Simulation summary

Mg2SeI2, Sb substituting for Se in a sheet, 1 in 7
functional: N12-SX
CBM depth below vacuum: 4.65 eV

NiAs-type ScTe, Sc-site In (In_Sc), 1 in 18
functional: BEEF-vdW
substitution energy: 1.91 eV

ordered PtS0.5Se1.5, neutral Se monovacancy (V_Se) (site 2 of 6) in a sheet, 36-atom cell, from the pure elements
functional: PET-OMat-S (machine-learned potential)
defect formation energy: 1.66 eV

tetragonal ordered CdS0.8Se0.2 (space group #82), (100) surface, 4.6 Å film
functional: HISS+SOC
E_vac − E_VBM: 6.96 eV

orthorhombic RbHS (space group #63), (100) surface, 7.3 Å film
functional: DFT-PBEsol
CBM depth below vacuum: 1.38 eV

hexagonal manganese iridium nitride Mn2IrN (space group #187)
functional: DFT-r2SCAN
average Fermi velocity: 3.081 10⁵ m/s

trigonal Mn-Fe-Ni compound MnFe2Ni (space group #156), (11-20) surface, 4.9 Å film
functional: r2SCAN+rVV10
electronic DOS in a window of about ±0.2 eV centered on the Fermi energy: 0.700 states/eV per atom
degree of spin polarisation around E_F: -51.28 %
maximum spin magnetic moment on a single atom: 4.204 μB

trigonal TiMo3Se4Te4 (space group #156), neutral Mo monovacancy (V_Mo) (site 2 of 3), 36-atom cell
functional: DFT (LDA)
remark: doubtful
net μ_spin per cell: 0.000 μB

tetragonal Ba-Zn-In compound BaZnIn3 (space group #107), Zn-site Mg (Mg_Zn), 1 in 5
functional: DFT-r2SCAN
cell parameter a: 4.819 Å
unit-cell parameter c: 12.03 Å
⟨d_NN⟩ (dopant site, 5-fold coordination): 2.909 Å
relative change in volume per atom: 1.749 %

cubic MgO2, (110) surface, 6.8 Å film
functional: DFT-r2SCAN
theoretical minimum direct band gap: 3.106 eV
measured: MgO2 (Pa-3): optical gap = 4.41 eV (nanostructure, UV-Vis absorption)

Sc5Si2Te2, (001) film, about 11 Å thick (on the ordered crystal's own axes), with La for the outermost Sc
functional: DFT-HSE06
WF: 2.25 eV

orthorhombic lanthanum aluminum silicide La2AlSi (space group #26)
functional: PET-OMAD-S (machine-learned potential)
isotropic shear modulus μ (Hill approximation): 24.19 GPa
VRH Young's modulus: 63.52 GPa
isotropic Poisson ratio (VRH): 0.313
longitudinal sound velocity v_l (polycrystalline): 4.112 km s⁻¹
polycrystalline transverse sound velocity: 2.146 km s⁻¹
elastic-constant Debye temperature T_D: 240.4 K

Hf4Ti2SiGe3 (space group Cm)
functional: MACE-MPA-0 (machine-learned potential)
K_0: 137 GPa

rhombohedral CuGePS (space group #160), (11-20) surface, 3.7 Å film
functional: SOGGA
E_vac − E_VBM: 5.37 eV

tetragonal Ti4SiBi2 (space group #140), (101) surface, 4.4 Å film
functional: DFT-r2SCAN
electronic DOS in a window of about ±0.2 eV centered on the Fermi energy: 1.189 states/eV per atom

tetragonal La2Pd4Ge3Si (space group #115), neutral La monovacancy (V_La), 30-atom cell
functional: DFT-r2SCAN
electronic DOS in a window of about ±0.4 eV centered on the Fermi energy: 0.491 states/eV per atom

orthorhombic Ru-Sn-Pb compound Ru2Sn3Pb (space group #42)
functional: r2SCAN+rVV10
electronic DOS in a window of about ±0.4 eV centered on the Fermi energy: 0.650 states/eV per atom
enthalpy of mixing ΔH_mix from the I4/mcm end members RuSn2 and RuPb2: 14.04 meV per atom

L12 FePt3 (space group #221), Pt-site Sc (Sc_Pt), 4.17% Sc
functional: DFT-r2SCAN
remark: not the ground state
electronic DOS in a window of about ±0.4 eV centered on the Fermi energy: 0.725 states/eV per atom
degree of spin polarisation around E_F: -36.28 %
net μ_spin per cell: 36.68 μB
maximum spin magnetic moment on a single atom: 3.583 μB

rhombohedral Ba-Zn-Al compound BaZn2Al (space group #160), (11-20) surface, 6.5 Å film
functional: DFT-r2SCAN
surface energy per unit area: 0.67 J m-2

hexagonal titanium palladium germanide TiPdGe (space group #187), neutral Ti on the Pd site (Ti_Pd), 36-atom cell, from the pure elements
functional: DFT (LDA)
remark: doubtful: it includes the strain energy of another functional's geometry
defect formation energy: 1.11 eV

AlB2-type ScB2 (space group #191), B-site Ga (Ga_B), 1 in 16
functional: DFT-r2SCAN
substitution energy: 2.34 eV

Pd2Au6Al (space group C2/m), (100) surface, 14.1 Å film
functional: DFT-PBEsol
electronic DOS in a window of about ±0.2 eV centered on the Fermi energy: 0.331 states/eV per atom

Nb2Ir2In (space group P4/mbm), Ge substituting for In, 1 in 6
functional: DFT-HSE06
substitution energy: 0.58 eV

monoclinic lanthanum gallium nitride La2GaN3 (space group #15), (001) surface, 11.9 Å film
functional: DFT-PBEsol
E_vac − E_VBM: 4.03 eV

tetragonal Pt-Pd compound Pt3Pd2 (space group #139), (110) surface, 5.8 Å film
functional: r2SCAN+SOC
electronic DOS in a window of about ±0.2 eV centered on the Fermi energy: 1.576 states/eV per atom

triclinic indium silver gold arsenide In4Ag3AuAs8 (space group #2)
functional: DFT-PBEsol
ρ: 7.561 g/cm^3
nearest-neighbor distance averaged over all atoms: 2.579 Å
cell parameter a: 6.315 Å
unit cell dimension b: 7.997 Å
unit-cell parameter c: 8.465 Å
average distance d_avg from Au to the 6 nearest atoms: 2.705 Å

monoclinic silver oxide Ag3O4 (space group #14), (010) surface, 4.6 Å film
functional: DFT-PBEsol
surface energy per unit area: 1.05 J m-2

Ga14Se7Bi2Te12 (space group P1), close pair
functional: WC
theoretical maximum gap around the Fermi energy: 0.218 eV
theoretical energy gap between occupied and unoccupied states: 0.000 eV

tetragonal barium strontium tungsten oxide BaSrW2O8 (space group #119), (100) surface, 11.8 Å film
functional: DFT-PBEsol
E_vac − E_VBM: 7.27 eV

Y5SnTe4 (space group I4/m), neutral Y vacancy (next to 2 Sn and 4 Te), 30-atom cell
functional: r2SCAN+SOC
electronic DOS in a window of about ±0.4 eV centered on the Fermi energy: 0.385 states/eV per atom

Pd5Se8 (space group I-4m2), neutral Se vacancy (3-fold site), 26-atom cell, Pd-rich
functional: DFT-HSE06
remark: doubtful: it includes the strain energy of another functional's geometry
defect formation energy: 0.14 eV

hexagonal Mg-La compound Mg3La (space group #194), (0001) surface, 10.5 Å film
functional: sX-LDA
remark: doubtful: it includes the strain energy of another functional's geometry
surface energy per unit area: 0.82 J m-2